Simulation summary

Calculations on HfSSe in P3m1 ((0001)-plane biaxial strain: -1.5%) with PBE+D3(BJ) yield a calculated energy gap of 0.00 eV. Calculations on In2TeSe in P63mc with HSE06@PBE yield a calculated energy gap of 0.68 eV. Calculations on Ge2ZrSiO6 in Pmm2 (lattice fixed to that of Ge2ZrTiO6) with r2SCAN meta-GGA yield a calculated energy gap of 1.99 eV. With SCAN, we obtain for HfPtS4 in P2/m ((100) in-plane biaxial strain of -3.6%, no out-of-plane cell relaxation) a calculated energy gap of 0.67 eV. Calculations on BaSrHf2O6 in P4/mmm (under +1.2% shear between [110] and [001]) with HSE06@PBE yield a calculated energy gap of 5.38 eV. Calculations on a two-dimensional structure of As2STe2 with HSE03 yield a calculated energy gap of 0.99 eV. With LDA (VWN), we obtain for YNi4B in P6/mmm ((10-10)-plane biaxial strain: +3.6%) a calculated energy gap of 0.00 eV. As measured, unstrained YNi4B (P6/mmm) has a band gap of 0 eV (a metal, no gap). Calculations on LaHfNO2 in Pmma with DFT (PBEsol) yield a calculated energy gap of 1.30 eV. As measured, LaHfNO2 (Pnma) has a band gap of 3.35 eV. Calculations on defect chalcopyrite cadmium indium selenide with DFT (PBEsol) yield a calculated energy gap of 0.85 eV. Experiment gives CdIn2Se4 (I-4) a band gap of 1.3 eV (β, indirect, absorption edge). Calculations on MgCu5S6 in Cm with DFT (PBE) yield a calculated energy gap of 0.00 eV. With DFT (PBE), we obtain for In2AlPAs2 in Cm a calculated energy gap of 0.46 eV. With r2SCAN meta-GGA, we obtain for InAuPdSn in F-43m a calculated energy gap of 0.00 eV. With GFN1-xTB (tight binding), we obtain for Ge5Si2C in P3m1 (-1.5% uniaxial strain parallel to [11-20]) a calculated energy gap of 0.00 eV. Calculations on HfSnSe4 in P-4m2 with HSEsol yield a calculated energy gap of 0.00 eV. With DFT (PBE), we obtain for SiGe7 in Pmm2 (-0.5% biaxial strain in the (001) plane) a calculated energy gap of 0.00 eV. Calculations on rutile germanium(IV) oxide (under +1.12% shear between [110] and [001]) with DFT-LDA yield a calculated energy gap of 1.32 eV. In experiments on unstrained GeO2 (rutile, P42/mnm), the band gap is 4.68 eV.